At the hybrid DFT (HSE06) level, orthorhombic TaIrCu in Imm2 shows a theoretical band gap of 0.00 eV.
According to optB86b-vdW, trigonal CdZn5S5Se in P3m1 has a theoretical band gap of 1.17 eV.
Experiment gives Ta2O5 (phase not stated) a band gap of 3.9 eV. According to DD-RSH-CAM, orthorhombic Ta2O5 in Cmmm has a theoretical band gap of 4.57 eV.
At the DFT (PBEsol) level, rhombohedral PbMoF6 in R-3m (on the lattice of BaMoF6) shows a theoretical band gap of 0.00 eV.
At the r2SCAN+SOC level, tetragonal VPdNi2Ge2 in P4mm (at 10 GPa) shows a theoretical band gap of 0.00 eV.
At the PBE0 level, monoclinic Ca6SeSTe4 in C2/m (on the lattice of Sr6SeSTe4) shows a theoretical band gap of 3.33 eV.
According to hybrid DFT (HSE06), LaNiO4 in P-1 (+2% uniaxial strain along [001], other dimensions held) (remark: doubtful) has a theoretical band gap of 2.21 eV.
At the GW (G0W0 from HSE06) level, Cs2MgI4 in I4/mmm shows a theoretical band gap of 4.88 eV.
At the hybrid DFT (HSE06) level, Cu2NiAl3 in P4/mmm shows a theoretical band gap of 0.00 eV.
According to hybrid DFT (HSE06), monoclinic AlGa3SiO8 in Cm has a theoretical band gap of 4.97 eV.
According to rMS-RPBEl, LaAgSi in I41md has a theoretical band gap of 0.00 eV.
According to r2SCAN+D3(BJ)-ATM, monoclinic ordered Al0.5Ga0.5O in Cc has a theoretical band gap of 3.14 eV.
Experiment gives unstrained AgAlS2 (I-42d) a band gap of 3.13 eV (single crystal, room-temperature gap). At the hybrid DFT (HSE06) level, chalcopyrite AgAlS2 (+2.4% biaxial strain in the (110) plane, other dimensions held) shows a theoretical band gap of 3.01 eV.
At the DD-RSH-CAM level, tetragonal ordered In0.25Al0.75Sb in I-42m shows a theoretical band gap of 1.48 eV.
At the DFT-LDA level, ZrCu2In in Fm-3m (at 4 GPa) shows a theoretical band gap of 0.00 eV.
According to r2SCAN-L, tetragonal LaBiO2I2 in P4mm has a theoretical band gap of 1.76 eV.